DFT results

- NaYCo₆F₁₆ in I422, no. 97: r2SCAN+U maximum local moment m_max 2.71 μB, saturation magnetisation μ_0M_s 0.26 T, ferromagnetic stabilization energy relative to the lowest competing magnetic order -10 meV per magnetic atom
- Mn₅SiB₂ in I4/mcm, no. 140: r²SCAN maximum local moment m_max 2.39 μB, saturation magnetisation μ_0M_s 1.39 T, Fermi-level spin polarization magnitude 45 %, ferromagnetic stabilization energy relative to the lowest competing magnetic order 56 meV per magnetic atom [measured: saturation moment per atom 0.7662 μB (polycrystal, 5 K, SQUID magnetometry)]
- La₈Mo₈O₃₅ in P-1, no. 2: r2SCAN+U maximum local moment m_max 0.40 μB, saturation magnetisation μ_0M_s 0.00 T, ferromagnetic stabilization energy relative to the lowest competing magnetic order -55 meV per magnetic atom
- CuMg₁₁Ni₁₂O₂₄ in P-1, no. 2: r2SCAN+U maximum local moment m_max 1.70 μB, saturation magnetisation μ_0M_s 0.00 T, ferromagnetic stabilization energy relative to the lowest competing magnetic order -95 meV per magnetic atom